DFT results

ordered LiSn0.5Ge0.5S2 [#121] by r2SCAN meta-GGA => magnetic moment per atom 0.0 μB per atom
AgAl3As2Se2 [#115] by a model fitted to full electron-phonon transport (PBEsol, on bands fitted to HSE06's, with spin-orbit coupling) => optimal orientation-averaged p-type S²σ from a model fitted to full e-ph matrix elements 7.8 μW/(cm K²)
Nd5AlTe4 [#87] by r2SCAN+rVV10 => bulk modulus K 60 GPa
BaGeTeO6 [#188] by r2SCAN meta-GGA => ΔHf -2.0 eV atom⁻¹
Ti3W [P21/m] by r2SCAN meta-GGA => mass density 8.09 g/cm^3, ΔE vs. competing phases 69 meV/atom, cohesive energy 5.46 eV atom⁻¹, total density of states (TDOS) at EF 1.42 per eV per atom
CrVO4-type indium phosphate by r2SCAN meta-GGA => volume 12 A^3/atom [experimental value: volume = 11.75 Å³/atom (diffraction)]
BaAl4O7 [C2/c] by HSE06 hybrid DFT => ΔHf -3.2 eV atom⁻¹
dimorphite (tetraarsenic trisulfide) [#62] by r2SCAN+D4 => volume 27 A^3/atom [experimental value: volume = 26.28 Å³/atom (diffraction)]
LiBa2Pd [R3m] by r2SCAN+rVV10 => bulk modulus K 15 GPa
10H-silicon carbide [#156] by r2SCAN meta-GGA => κL along the highest-κ direction at 300 K (r2SCAN, BTE) 386.00 W m⁻¹ K⁻¹
SnC2O6 [#205], temperature: 300, mass of: Sn, mass: 47.9 by Boltzmann equation in PET-MAD, on a structure that the potential relaxed and DFT didn't, with Sn's mass set to 47.9 => average κL at 300 K (MLIP, BTE, one element's mass modified) 2.12 W m⁻¹ K⁻¹, phonon thermal conductivity κph in the best heat-conducting direction at 300 K with the mass of one atomic species altered (Boltzmann transport, machine learning interatomic potential) 2.12 W m⁻¹ K⁻¹, lowest directional κL at 300 K from the phonon Boltzmann transport equation using a machine-learning interatomic potential, with one element's mass modified 2.12 W m⁻¹ K⁻¹, lattice thermal conductivity anisotropy ratio κ_max/κ_min at 300 K (BTE, machine-learned potential, one element's mass changed) 1.00, MLIP-BTE mean phonon thermal conductivity κph at 300 K with no isotopic disorder and the atomic mass of one element replaced 2.13 W m⁻¹ K⁻¹, mean relative phonon linewidth at 300 K (BTE, machine-learning potential, one element's mass changed) 3.90 %
ordered Ga0.875Al0.125As [#216] by strained cells' stresses (r2SCAN) => longitudinal elastic constant cl (input to AMSET) 136 GPa
Pd2NbAl [#123] by r2SCAN meta-GGA => elastic shear modulus 77 GPa, tensile modulus 203 GPa
YSbO4(210) [#14] by r2SCAN meta-GGA => surface energy σ 1.3 J m-2
Mo11Cr5 [#6] by r2SCAN, from the optical spectrum => ħω_p (Drude) 3.93 eV
Nd2Sn2O7 [Fd-3m] by r2SCANh => mass density 7.14 g/cm^3, ΔE vs. competing phases -124 meV/atom
Pr2Ni3Si5 [#72] by phonons alone in r2SCAN, at 300 K => electron mean free path λ at 300 K (r2SCAN) 11.1 nm
ordered Hg0.5Zn0.5Se0.5S0.5 [#160] by QSGW with the vertex => Eg (QSGW with vertex corrections) 1.10 eV, smallest direct gap in vertex-corrected quasiparticle self-consistent GW 1.10 eV
Ti8O13 [P-1] by r2SCAN meta-GGA => volume 11 A^3/atom
kesterite Ag2ZnGeS4 [#82] by r2SCAN's bands fitted to HSE06's (with spin-orbit coupling) => Eg of the adopted band structure in HSE06 with spin-orbit interaction 2.18 eV
BaGdO2 [R-3m] by HSE06 hybrid DFT => calculated band gap 0.0 eV
dinickel silicide [#189] by r2SCAN, intrinsic part, bands filled at 300 K => SHC for spin along the spin-current direction (r2SCAN) 19 ħ/e S/cm, r2SCAN SHC 118 ħ/e S/cm
Ba3Fe3SbSi2O14 [P321] by r2SCAN+U => ΔHf -2.6 eV atom⁻¹
orthorhombic lanthanum indate by harmonic phonons in HSE06 (as a correction to r2SCAN's) => first moment of the normalized HSE06 phonon DOS 286 cm^-1, ZPE (HSE06) 53.1 meV/atom, minimum phonon frequency over cell-doubling q-points from HSE06 (negative values denote imaginary frequencies) 57 cm^-1, HSE06 maximum phonon frequency ω_max 618 cm^-1, one-dimensional root-mean-square displacement of oxygen at 0 K (HSE06) 0.0594 angstrom, average O force constant calculated with the HSE06 hybrid functional 149 N/m
RbNbO(P2O7) [P21/c] by r2SCAN meta-GGA => bulk modulus K 34 GPa
Ti2AlN [P63/mmc] by r2SCAN, from the Fermi surface => directionally averaged Drude plasma energy 3.95 eV
Sb3Se2S [#164] by HSE06 with spin-orbit coupling => HSE06 band gap including spin–orbit coupling 0.00 eV, signed inversion gap at the HSE06 level (positive if normal, negative if inverted) -0.37 eV
Cu2InBSe4 [#82] by r2SCAN with the gap of HSE06, with independent particles => maximum refractive index over all polarization directions at a wavelength of 1550 nm 2.91
SrMg2P2 [P-3m1] by r2SCAN meta-GGA => κL along the highest-κ direction at 300 K (r2SCAN, BTE) 8.01 W m⁻¹ K⁻¹
ordered Cd0.8Zn0.2S [#160] by HSE06 hybrid DFT => calculated smallest direct band-gap energy Eg,dir 2.23 eV
Sr2PdSi3 [#191] by r2SCAN meta-GGA => mass density 4.39 g/cm^3, ΔE vs. competing phases -66 meV/atom, cohesive energy 4.32 eV atom⁻¹, total density of states (TDOS) at EF 0.33 per eV per atom
orthorhombic Y2TiO5 [Pnma], element: O, site: O2 by BSE on r2SCAN => BSE core-exciton binding energy of the first O K-edge peak 0.9 eV, oxygen K-edge XANES linear dichroic signal 1.83 Mb